Simulation summary

According to MACE-MPA-0 (machine-learned potential), O₉Pb₂SnTi₃ (P4/mmm) (remark: without LO-TO splitting) has a highest Γ-point phonon frequency of 675 cm-1.
According to GGA-PBEsol, ferruccite (sodium fluoborate) has a static relative permittivity of 4.5.
At the LMBJ level, Ag₂HgSSe₃Sn (Cm) shows an effective mass of electrons of 0.09 m_0.
At the PET-OMat-S (machine-learned potential) level, Ti2MoSi2 (P4/mbm) shows a C44 of 121.3 GPa, a ν_VRH of 0.236, a longitudinal sound speed in the polycrystalline material of 7.604 km s⁻¹, a vt (polycrystal) of 4.468 km s⁻¹ and an elastic Debye temperature θD of 599.4 K.
According to GGA-PBEsol, NiRu₄V₅ (P4/mmm) has a cell volume per atom of 12.8 Å^3/atom.
According to r²SCAN+D4, C18H10Cl2O2S2 (P-1) (remark: doubtful) has a hole effective mass mh* harmonically averaged over directions of 6.082 m_0.
According to GGA-PBEsol, V2InO6 (C2/m) (+2.25% biaxial strain in the (001) plane, other dimensions held) has a calculated VBM–CBM gap of 0.00 eV.
At the GGA-PBEsol level, Co₄Ir₂MoW (Amm2) (under biaxial strain of +1% in the (001) plane) shows a lattice parameter a of 4.182 angstrom, a lattice parameter b of 5.315 angstrom, a lattice constant c of 8.996 angstrom, a calculated density of 14.95 g/cm^3, a mean nearest-neighbour distance of 2.547 angstrom and a distance from iridium to the closest atom in its first coordination shell of 2.553 angstrom.
At the GGA-PBEsol level, BiNbO4 (C2/c) shows an effective mass of electrons of 1.11 m_0.
According to rev-vdW-DF2, BNZr₂ (Cmcm) (remark: doubtful: it includes the strain energy of another functional's geometry) has a heat of formation of -1.42 eV per atom.
At the HSE level, Cs₂H₆Si (Fm3̄m) (uniaxial [001] strain of -2%) shows a cell volume per atom of 17.1 Å^3/atom.
According to r²SCAN, AlO₄W (Immm) (at 10 gigapascals) (remark: doubtful: the cells may differ in a second way, such as a distortion that only some of them made, so their differences needn't come from the stated change) has a density of states N(E) averaged over approximately EF ± 0.4 eV of 0.483 states/eV per atom.
According to PET-OMat-S (machine-learned potential), omega-titanium (+2.4% shear, axes [112̄0] and [11̄00]) has an elastic strain energy of 1.666 meV atom⁻¹ and a shear stress τ of 1.336 GPa.
According to r²SCAN, Nb7Ni6 (R-3m) (-2% uniaxial strain along [1-100]) has a cell volume per atom of 14.2 Å^3/atom.
According to LAK, Ga₂S₂Te (I4₁md) (uniaxial strain ∥ [100]: +1%, transverse dimensions constant) (remark: doubtful) has an effective mass of electrons of 0.45 m_0.
According to r²SCAN-L, Ti3Mo2Cu (P4/mmm) has a cell volume per atom of 15.5 Å^3/atom.
According to CHGNet 0.3.0 (machine-learned potential), MoTa₄Zr (Amm2) (under biaxial strain of +3% in the (010) plane) has an elastic strain energy of 11.62 meV atom⁻¹ and an average in-plane stress (tensile positive) of 3.385 GPa.
According to rVV10, CsRhS₂ (R3m) has a heat of formation of -0.85 eV per atom.
According to WC, AlNiRu₂ (Fm3̄m) (remark: doubtful: it includes the strain energy of another functional's geometry) has a heat of formation of -0.15 eV per atom.
According to SCAN, alpha-zirconium (P6₃/mmc) has a density of states N(E) averaged over approximately EF ± 0.2 eV of 0.932 states/eV per atom and a mean magnitude of the group velocity on the Fermi surface of 3.282 10⁵ m/s.
According to HSE, AlAuSc (P6̄2m) (using the ScAuIn cell parameters) has a density of states N(E) averaged over approximately EF ± 0.2 eV of 0.202 states/eV per atom.
According to DD-RSH-CAM, SrHfPb2O6 (F-43m) has a calculated lowest direct band-gap energy E_dir of 5.096 eV and a median optical transition energy of 9.434 eV.
According to r²SCAN, Al₆TiW (C2/m) has a lattice parameter a of 9.205 angstrom, a lattice parameter b of 3.778 angstrom, a lattice constant c of 7.627 angstrom, a calculated density of 5.409 g/cm^3, a mean nearest-neighbour distance of 2.681 angstrom and an interaxial angle β in the conventional cell of 114.3 degrees.
At the MACE-MPA-0 (machine-learned potential) level, Ba₂O₆PbU (Fm3̄m) shows a heat of formation of -2.78 eV per atom.
According to HSE, tricalcium tungstate (P2₁/c) has a calculated VBM–CBM gap of 4.72 eV. When it is measured, the band gap is 3.6 eV (powder, diffuse reflectance).
According to vdW-DF3-opt1, C₄H₁₀O (P1) (at 3 gigapascals) has a cell volume per atom of 6.2 Å^3/atom. When C4H10O (P1) at ambient pressure is measured, the volume is 7.99 Å³/atom (110 K, diffraction).
At the DFT-LDA level, Mg₃S₂Se (Imm2) shows a cell volume per atom of 23.6 Å^3/atom.
At the MS-B86bl level, H₆LiMnTl₂ (P3̄m1) (using the Cs₂LiMnH₆ cell parameters) shows a net spin moment of 0.20 μ_B/atom.
At the GFN1-xTB (tight binding) level, hexagonal diamond Si (P63/mmc) shows a cell volume per atom of 22.0 Å^3/atom. Measurements on Si (Fd-3m) find a volume of 20.02 Å³/atom (300 K, diffraction).
According to r²SCAN, HfPbSi2O8 (P3) has a heat of formation of -2.52 eV per atom.
According to GGA-PBEsol, Fe2Co3Pd4 (C2/m) has a calculated density of 10.39 g/cm^3, a mean nearest-neighbour distance of 2.540 angstrom, a lattice parameter a of 8.221 angstrom, a lattice parameter b of 3.738 angstrom, a lattice constant c of 7.789 angstrom and an interaxial angle β in the conventional cell of 107.5 degrees.
At the r²SCAN level, BeMg₃N₂O (P4/mmm) shows a calculated density of 2.924 g/cm^3, a mean nearest-neighbour distance of 1.829 angstrom, a lattice parameter a of 3.076 angstrom, a lattice constant c of 7.558 angstrom and an avg. 1NN shell distance (Mg site) of 2.171 angstrom.